We ran HSEsol on Na2B8O13 (P21/c) and found that its computed least direct gap is 7.22 eV. We ran PBEsol on K2AgIn3Se6 (C2/c, no. 15) and found that its lattice constant a is 11.654 Å, its lattice constant b is 11.650 Å, its lattice constant c is 21.312 Å and its cell angle β is 98.23 degrees. We ran revPBE+D3 on Li2Mo2O5(SeO3)2 (Pmn21, no. 31) and found that its volume is 13.1 Å³/atom. When wurtzite-derived zinc silicon nitride is calculated with HSE06+D3, the energy of formation is -0.98 eV/atom. We ran r2SCAN0 on γ-trigermanium tetranitride (single point on the r2SCAN geometry) and found that its computed band gap is 4.46 eV. When ferroelectric tin hexathiohypodiphosphate is calculated with HSE06 (remark: it relaxed far from the starting structure), the lattice constant a is 6.601 Å, the lattice constant b is 7.698 Å, the lattice constant c is 12.090 Å and the cell angle β is 124.16 degrees. Measurements on it find a = 6.523 Å (293 K, X-ray powder diffraction, on the paper's own axes). When Li2PbGeS4 (I-42m, no. 121) is calculated with MS2, the volume is 20.6 Å³/atom. When ZnCr2Se4 (Fd-3m) (on the r2SCAN structure) is calculated with r2SCAN with its own U and V, the computed band gap is 0.58 eV. In the lab, it shows an optical gap of 1.28 eV (at room temperature, by optical measurement, on a single crystal).